tetragonal SiGe (No. 119) was studied in GFN1-xTB (tight binding) (remark: without LO-TO splitting), where its ω_max(Γ) equals 433 cm⁻¹. As measured, Si0.5Ge0.5 (diamond-type random alloy, Fd-3m) has a highest zone-centre phonon of 490 cm⁻¹ (film, 300 K, Raman scattering).
trigonal PbSi₇C₈ (No. 156) (20 GPa) was studied in DFT-r2SCAN (remark: without LO-TO splitting), where its ω_max(Γ) equals 1047 cm⁻¹.
Within DFT-PBEsol, rutile titanium(IV) oxide (No. 136) ((001) biaxial strain, ε = -3%) (remark: without LO-TO splitting) is found to have an ω_max(Γ) of 853 cm⁻¹. When unstrained TiO2 (rutile, P42/mnm) is measured, the highest zone-centre phonon is 826 cm⁻¹ (single crystal, B2g mode).
Within PET-OMAD-S (machine-learned potential), trigonal K₃Sb₂Cl₉ (No. 150) (remark: without LO-TO splitting) is found to have an ω_max(Γ) of 291 cm⁻¹.
Hf3Ti4N7 (C2/m) was studied in PET-OMAD-S (machine-learned potential) (remark: without LO-TO splitting), where its ω_max(Γ) equals 643 cm⁻¹.
Within DFT-PBE, trigonal GaAlSbBi (No. 156) ((0001) biaxial strain, ε = -0.75%) (remark: without LO-TO splitting) is found to have an ω_max(Γ) of 301 cm⁻¹.
Within DFT-PBEsol, tetragonal hafnium zirconate (No. 115) (+1.2% [001]/[110] shear strain) (remark: without LO-TO splitting) is found to have an ω_max(Γ) of 656 cm⁻¹.
hexagonal chromium disilicide (No. 181) (+1.2% [0001] uniaxial strain) was studied in PET-MAD-S 1.6 (machine-learned potential) (remark: without LO-TO splitting), where its ω_max(Γ) equals 460 cm⁻¹. When CrSi2 (P6222) is measured, the highest zone-centre phonon is 456 cm⁻¹ (the highest Raman-active mode, at 295 K, by Raman spectroscopy, on a single crystal).